Simulation summary

| compound | symmetry | system | lab value | functional | remark | result |
|---|---|---|---|---|---|---|
| ordered W0.5Mo0.5 | Cmmm, orthorhombic | - | - | EAM (force field) | - | bulk modulus 292 GPa |
| Ni6SbSe2 | I4mm, tetragonal | - | - | PET-OMat-S (machine-learned potential) | without LO-TO splitting | highest zone-center phonon frequency 284 cm-1 |
| ordered In0.5Ga1.5O3 | R3, rhombohedral | biaxially strained by +1.5% in the (0001) plane | - | DFT-LDA | doubtful | hole mass (harmonic mean over directions) 1.998 m_e |
| WReSe4 | P-6m2, hexagonal | - | - | DFT (PBEsol) | - | net magnetic moment 0.00 μB/atom |
| TiCrC2 | R-3m, rhombohedral | biaxially strained by +0.5% in the (0001) plane | - | DFT (PBEsol) | - | density of states within about 0.2 eV of the Fermi level 0.501 states/eV per atom; mean Fermi velocity 2.810 10⁵ m/s; energy relative to the unstrained cell 0.873 meV/atom; mean in-plane stress, positive in tension 3.107 GPa |
| Cu2OSe | P-6m2, hexagonal | at 6 GPa | - | DFT (PBE) | - | lattice constant a 3.755 Å; lattice constant c 14.82 Å; density 6.112 g/cm³; mean distance to the nearest neighbour 2.022 Å |
| MoSeTe | R3m, rhombohedral | - | - | PBE+D3(BJ) | - | formation energy -0.45 eV/atom |
| InAlAsBi | Pmm2, orthorhombic | - | - | DFT (PBEsol) | - | lattice constant a 4.342 Å; lattice constant b 4.413 Å; lattice constant c 6.223 Å; density 5.929 g/cm³; mean distance to the nearest neighbour 2.611 Å; shortest distance from As to its first shell of neighbours 2.530 Å |
| ordered Sn0.25Si0.75O2 | C2/m, monoclinic | - | - | DFT-LDA | - | hole mass (harmonic mean over directions) 1.296 m_e |
| wurtzite InSb | P63mc | - | InSb (zincblende, F-43m): bulk modulus 48.3 GPa | AM05 | - | bulk modulus 41 GPa |
| Ta2Ru3Al3 | Pmmm, orthorhombic | with the lattice vectors of Ta2Ru3Co3 | - | DFT (PBE) | - | density of states within about 0.2 eV of the Fermi level 0.702 states/eV per atom |
| hcp Ni | P63/mmc | - | Ni (Fm-3m): ordered moment 0.62 μB (for Ni, neutron scattering) | DFT (PBEsol) | - | density of states within about 0.2 eV of the Fermi level 1.963 states/eV per atom; spin polarisation near the Fermi level -83.04 %; largest spin moment on one atom 0.649 μB |
| ScLaBiFeO6 | R3, rhombohedral | +1.5% uniaxial deformation along [0001] | - | PBE+U | not the ground state | net magnetic moment 0.50 μB/atom |
| ordered In0.5Al0.5P0.5Sb0.5 | Pmm2, orthorhombic | - | - | PBE0 | - | computed band gap 1.42 eV |
| ordered Zn0.5Cd0.5Rh2O4 | F-43m, cubic | - | - | HSE06@PBE | - | computed band gap 2.39 eV |
| WSeTe | R3m, rhombohedral | - | - | SevenNet-0+D3(BJ) (machine-learned potential) | - | formation energy -0.38 eV/atom |
| RbTbNiS3 | Cmcm, orthorhombic | - | - | DFT (PBE) | - | lattice constant a 3.980 Å; lattice constant b 14.65 Å; lattice constant c 10.52 Å |
| hexagonal BN | - | biaxially strained by -1% in the (0001) plane | - | GFN1-xTB (tight binding) | - | energy relative to the unstrained cell 6.400 meV/atom; mean in-plane stress, positive in tension -11.41 GPa |
| RuAsP | Pmn2_1, orthorhombic | - | - | GW (G0W0 from PBE) | - | computed smallest direct gap 1.197 eV |
| Ba2RuNbO6 | P4/mmm, tetragonal | - | - | DFT (r2SCAN) | - | density of states within about 0.2 eV of the Fermi level 0.196 states/eV per atom; spin polarisation near the Fermi level -72.96 %; largest spin moment on one atom 0.869 μB |
| ScGaO3 | R32, rhombohedral | - | - | revPBE | - | volume 11.3 Å³/atom |
| TiW | Pm-3m | - | - | DFT (r2SCAN) | - | volume 15.9 Å³/atom |
| Ba2PrSbO6 | Fm-3m | +1.6% biaxial strain in the (110) plane | - | DFT (PBEsol) | - | net magnetic moment 0.20 μB/atom |
| TaW3C2 | P63/mmc | - | - | DFT (PBE) | - | density of states within about 0.4 eV of the Fermi level 0.657 states/eV per atom |